Calculated properties

At the r²SCAN+U+rVV10 level, Fe₂O(SO₄)₂·8H₂O (space group P1̄, #2) shows a bulk modulus of 18 GPa.
At the r²SCAN+rVV10 level, ScBi₃As₄ (space group Pm, #6) shows a calculated Eg (direct) of 0.59 eV.
According to vdW-DF-cx, HfPtGe (space group Pnma, #62) has an atomic volume of 17 Å³ per atom.
According to r²SCAN+rVV10, Ga₂Sn₂O₅ (space group C2/m, #12) has a calculated density of 5.50 g/cm³, an energy relative to the most stable decomposition products of 224 meV/atom and a cohesive energy of 4.65 eV atom⁻¹.
At the HSE06 level, Ba₂TiSi₂O₈ (space group P4bm, #100) shows an atomic volume of 15 Å³ per atom. As measured, it has a volume of 16.17 Å³/atom (diffraction).
At the r²SCAN+U level, Y₂Ni₂O₅ (space group P2₁/m, #11) shows a calculated Eg (direct) of 3.02 eV.
According to r2SCAN, Al₆ON₃ (space group P1, #1) (remark: the magnetic order is undecided) has a maximum local magnetic moment of 0.07 μ_B, a net magnetization of 0.09 T and an absolute spin polarisation at the Fermi level of 14 %.
At the HSE06+D3 level, PtTiF₇ (space group Ama2, #40) shows a calculated band gap Eg of 3.2 eV.
According to r2SCAN, Nb₃N (space group P6̄m2, #187) has a calculated density of 8.07 g/cm³, a cohesive energy of 6.46 eV atom⁻¹ and a DOS at the Fermi level of 0.825 per eV per atom.
According to r²SCAN+U, LiMg₂NiO₄ (space group C2/m, #12) has a maximum local magnetic moment of 1.01 μ_B, a net magnetization of 0.00 T and an energetic preference for ferromagnetism over the lowest-lying alternative ordering of -4 meV per magnetic atom.
At the r2SCAN level, AlReO4 (space group I41md) shows a net magnetization of 0.0 μB per atom.
According to r2SCAN, Zr4V3CrAs4 (space group Pm) has a calculated density of 7.17 g/cm³, a cohesive energy of 5.23 eV atom⁻¹ and a DOS at the Fermi level of 0.246 per eV per atom.
According to r2SCAN, Nb₂Se₃ (space group P6₃22, #182) has a maximum local magnetic moment of 1.21 μ_B, a net magnetization of 0.00 T and an energetic preference for ferromagnetism over the lowest-lying alternative ordering of -14 meV per magnetic atom.
At the the RPA on formation and cohesion (on r²SCAN's orbitals) level, VCo (space group Pm-3m) (remark: from ferromagnetic hcp Co) shows a RPA-calculated E_form of -0.06 eV atom⁻¹.
At the r²SCAN+rVV10 level, Sn₂VO₃(BO₃) (space group P2₁/c, #14) shows an E_form of -2.1 eV atom⁻¹.
At the r2SCAN level, Co₇Pt (space group Fmm2, #42) shows a calculated band gap Eg of 0.0 eV.
According to r²SCAN+rVV10, PtN₂O₇ (space group Pc, #7) has a calculated density of 4.32 g/cm³, an energy relative to the most stable decomposition products of 40 meV/atom and a cohesive energy of 3.87 eV atom⁻¹.
According to r2SCAN, Hf4Fe4Ge3Si4 (space group I4/mmm) has a calculated density of 9.66 g/cm³, an energy relative to the most stable decomposition products of -7 meV/atom, a cohesive energy of 5.51 eV atom⁻¹ and a DOS at the Fermi level of 0.43 per eV per atom.
According to BEEF-vdW, Fe₂AsSe₃ (space group Pm, #6) (compare: mixture) has a DFT formation energy E_form (BEEF-vdW) of -0.215 eV atom⁻¹, a BEEF-vdW ensemble spread in E_form of 0.115 eV atom⁻¹, an ensemble error estimate for the energy with respect to the mixture of competing phases of 110 meV/atom and an ensemble probability of stability against decomposition into its competing phases of 41 %.
At the r²SCAN+rVV10 level, BiPtO₄ (space group P2/m, #10) shows an E_form of -0.9 eV atom⁻¹.
According to r2SCAN, diboron trioxide (B₂O₃) (space group Pbcn, #60) has a bulk modulus of 164 GPa. Experimentally, B2O3 (amorphous) has a bulk modulus of 12.1 GPa (293 K).
According to r2SCAN, the NaBaAs (101̄2) surface (space group P6₃/mmc, #194) (remark: perhaps lowered by a distortion) has a surface formation energy of 0.5 J m-2.
According to r2SCAN, Hf5Au6In7 (space group P3m1) has an atomic volume of 22 Å³ per atom.
At the r²SCAN+rVV10 level, HfCO₄ (space group P1̄, #2) shows an atomic volume of 12 Å³ per atom.
At the r2SCAN level, Ti₃HgC₂ (space group P6₃/mmc, #194) shows a bulk modulus of 163 GPa.
At the r²SCAN+rVV10 level, AgCrVSe₄ (space group Imma, #74) shows a maximum local magnetic moment of 2.93 μ_B, a net magnetization of 0.33 T, an absolute spin polarisation at the Fermi level of 57 % and an energetic preference for ferromagnetism over the lowest-lying alternative ordering of 44 meV per magnetic atom.
At the r2SCAN level, Mo₃Ag₂Si₅ (space group Pmmn, #59) shows a calculated band gap Eg of 0.0 eV.
At the r2SCAN level, vanadium(II) oxide (VO) (space group Pm3̄m, #221) shows a calculated density of 5.62 g/cm³, an energy relative to the most stable decomposition products of 67 meV/atom, a cohesive energy of 5.95 eV atom⁻¹ and a DOS at the Fermi level of 0.49 per eV per atom. When VO (Fm-3m) is measured, the density is 5.758 g/cm³. When VO (cubic, Fm-3m) is measured, the cohesive energy is 6.1555 eV per atom (0 K).
At the the RPA on the bulk modulus (on r²SCAN's orbitals) level, half-Heusler TiIrSb (space group F-43m) shows a random phase approximation (RPA) bulk modulus B of 172 GPa.
At the r2SCAN level, LiV₂Cr₂Co₂B₁₂ (space group Immm, #71) shows a bulk modulus of 250 GPa.
At the r²SCAN+U+rVV10 level, BiCuNi₂O₆ (space group Pnnm, #58) shows a calculated density of 7.53 g/cm³ and an energy relative to the most stable decomposition products of 121 meV/atom.
At the the RPA on a second structure type (on r²SCAN's orbitals) level, lithium bromide (LiBr) (space group P6₃/mmc, #194) shows a RPA relative energy of the rock-salt structure of -9 meV/atom.